{"compound": "tetragonal MoNi4Pd2Zn", "space_group": "No. 115", "method": "DFT-PBEsol", "calculated band gap [eV]": 0.00}
{"compound": "Zr4N2O5", "space_group": "I4cm", "system": "+2% biaxial strain in the (110) plane", "method": "DFT (r2SCAN)", "static dielectric constant": 30.9}
{"compound": "MnCN2", "space_group": "P63/mmc", "system": "on the lattice of CoCN2", "method": "DFT (LDA)", "density of states within about 0.2 eV of the Fermi level [states/eV per atom]": 0.527, "spin polarisation near the Fermi level [%]": -48.62, "largest spin moment on one atom [μB]": 1.907}
{"compound": "orthorhombic FePd2Se2", "space_group": "No. 72", "method": "DFT (r2SCAN)", "remark": "doubtful", "volume [Å³/atom]": 16.7}
{"compound": "rhombohedral PbVF6", "space_group": "No. 166", "method": "hybrid DFT (HSE06)", "formation energy [eV/atom]": -2.86}
{"compound": "La3In2Ga", "space_group": "P-3m1", "system": "-0.8% biaxial strain in the (11-20) plane", "method": "DFT-PBEsol", "volume [Å³/atom]": 28.0}
{"compound": "L10 VRh", "method": "AM05", "volume [Å³/atom]": 13.1, "experiment": "volume 13.58 Å³/atom (diffraction)"}
{"compound": "zinc-blende BeTe", "system": "+2.4% uniaxial strain along [110], other dimensions held", "method": "GLLB-SC", "calculated smallest direct gap [eV]": 4.647, "experiment": "unstrained BeTe (zinc blende, F-43m): smallest direct gap 4.1 eV (300 K, optical reflection)"}
{"compound": "trigonal In3Al3P4As2", "space_group": "No. 156", "system": "+1% biaxial strain in the (0001) plane", "method": "AM05", "hole mass (harmonic mean over directions) [m_e]": 0.237}
{"compound": "tetragonal Nb8Mn", "space_group": "No. 139", "method": "GFN1-xTB (tight binding)", "remark": "without LO-TO splitting", "highest zone-center phonon [cm-1]": 202}
{"compound": "Pu2O2S", "space_group": "P-3m1", "system": "+1.6% uniaxial strain along [0001]", "method": "DFT-PBEsol", "largest spin moment on one atom [μB]": 4.201, "energy relative to the unstrained cell [meV/atom]": 1.898, "uniaxial stress, positive in tension [GPa]": 2.309}
{"compound": "rhombohedral KNaBeGeCl6", "space_group": "No. 146", "system": "+2% biaxial strain in the (0001) plane", "method": "rVV10", "calculated band gap [eV]": 4.11}